According to MACE-MPA-0 (machine-learned potential), ordered NiGe0.5Si0.5 [Pmm2] (remark: without LO-TO splitting) has a highest optical phonon frequency at Γ of 323 cm^-1. According to PBE+D3(BJ), a 2D sheet of NbWS2Se2 [Cm] (2 layers) has an energy of cleavage of 0.66 J/m2. According to HSE06@PBE, YBiI6 [R3] has a calculated min. direct gap of 3.714 eV. According to DFT-PBEsol, a (110)-oriented surface of TiNbCN [P4/mmm] (8.7 Å film) has a vacuum work function of 3.40 eV. According to r2SCAN+rVV10, the neutral selenium vacancy (VSe) (site 3 of 3) in Se5S [C2] (36-atom cell, Se-rich) (remark: doubtful: it includes the strain energy of another functional's geometry) has a formation energy of 1.23 eV. At the HSE03 level, a 2D sheet of Sb2Se3 [Pnma] (3 layers) shows a CBM depth below vacuum of 4.16 eV. In the lab, Sb2Se3 (Pnma) shows an electron affinity of 4.15 eV. At the RPBE level, a slab cut parallel to the (100) plane of ordered Zr0.5Ti0.5Si (about 7 Å thick (on the ordered crystal's own axes)) shows a vacuum work function of 3.60 eV. According to DFT-PBEsol, a neutral Ta-on-Ti antisite in TiTaSi2 [P-6m2] (36-atom cell) has an average outward relaxation of the first-neighbor shell around the defect of 0.020 Å and a maximum change in position of a host atom of 0.029 Å. At the SevenNet-l3i5 (machine-learned potential) level, Zr3GeO8 [P2/m] shows a bulk modulus K of 198 GPa. According to HSE06@PBE, a neutral Se-on-Ga antisite (site 3 of 3) in a sheet of AlGa5Se6 (36-atom cell) has a calculated largest energy gap near the Fermi level of 0.928 eV, a calculated HOMO-LUMO gap of 0.780 eV, a M_tot per cell of 1 μ_B and a max. atomic spin moment ms of 0.220 μ_B. At the DFT-PBEsol level, a (10-10)-oriented surface of ScIn2Al3N6 [P31m] (14.8 Å film) shows a surface formation energy of 1.49 J/m2. According to DFT (LDA), antimony at the silicon position (SbSi) (site 5 of 6) in HfZrTi2Si8 [Cm] (1 in 16) has a near-Fermi-level density of states (DOS, window half-width ≈ 0.4 eV) of 0.350 states/eV per atom. At the DFT-PBE level, a neutral O interstitial in GaB6As [C2] (32-atom cell, from the pure elements) shows a formation energy of -1.09 eV. At the MACE-MPA-0 (machine-learned potential) level, YSc4N5 [C2/m] shows a bulk modulus K of 179 GPa. At the DFT-PBE level, Cl substituting for S (next to 1 Hg and 3 Mg) in MgHgS2 [R3m] (1 in 14) shows a substitution energy of 0.16 eV. According to DFT-r2SCAN, PtSn4 [Ccce] has a mean atomic volume of 23.9 Å³ per atom. Experimentally, it has a volume of 23.39 Å³/atom (diffraction). According to DFT-r2SCAN, copper at the silicon position (CuSi) (next to 3 Co, 6 Si and 1 Ti) in TiCoNiSi6 [P3m1] (1 in 24) has a near-Fermi-level density of states (DOS, window half-width ≈ 0.4 eV) of 0.306 states/eV per atom. At the HSE06@PBE level, InGaAl2N4 [Pmm2] shows a calculated largest energy gap near the Fermi level of 2.954 eV and a calculated HOMO-LUMO gap of 2.954 eV. According to DFT-PBEsol, a 2D sheet of GeO has a me* of 0.64 m_e. At the DFT-PBEsol level, a neutral native silicon interstitial (Si_i) in fluorite-type CoSi2 [Fm-3m] (24-atom cell) shows a near-Fermi-level density of states (DOS, window half-width ≈ 0.4 eV) of 0.215 states/eV per atom. According to optB88-vdW, a (10-10)-oriented surface of Cd3SSe2 [P-3m1] (6.8 Å film) has a valence band maximum below the vacuum level of 4.42 eV. At the WC level, a (110)-oriented surface of RhCoAl2 [P4/mmm] (6.2 Å film) shows a magnetic moment of 0.09 μ_B/atom. At the DFT-PBE level, a (010)-oriented surface of NbTiO4 [Cmmm] (6.8 Å film) shows a vacuum work function of 4.15 eV. At the DFT-r2SCAN level, Ti [Fm-3m] shows a mean atomic volume of 17.4 Å³ per atom. Measurements on Ti (P63/mmc) find a volume of 17.64 Å³/atom (diffraction). According to HSE06@PBE, a (11-20)-oriented surface of ordered Ge0.5Si0.5C [R3m] (9.5 Å film, hydrogen-capped) has a calculated energy band gap of 3.06 eV. At the WC level, the neutral titanium vacancy (Vac_Ti) in TiVSi4 [P2/c] (24-atom cell) shows a near-Fermi-level density of states (DOS, window half-width ≈ 0.4 eV) of 0.337 states/eV per atom. At the DFT-PBE level, the (001) surface of MgHf2O5 [Cmcm] (10.5 Å film) shows a surface formation energy of 1.61 J/m2. According to PBE+D3(BJ), Pb2CSe2 [I-4m2] has a unit-cell edge length a of 3.915 Å and a lattice parameter c of 16.75 Å. According to SevenNet-l3i5 (machine-learned potential), CoPtSi2 [Pmc21] has a Hill-averaged shear modulus GH of 50.24 GPa, a VRH-averaged elastic modulus E of 137.0 GPa and a Poisson's ratio (Voigt–Reuss–Hill average) of 0.364. At the DFT-r2SCAN level, HfScW2VMo [Cm] shows a mean atomic volume of 17.7 Å³ per atom. According to HSE06@PBE, a (001)-oriented surface of ordered Sn0.5Si0.5O2 [P21] (9.4 Å film) has a CBM depth below vacuum of 5.27 eV. According to DFT-PBEsol, a neutral N vacancy in Hf2Zr2C3N [R-3m] (32-atom cell) has a near-Fermi-level density of states (DOS, window half-width ≈ 0.4 eV) of 0.194 states/eV per atom.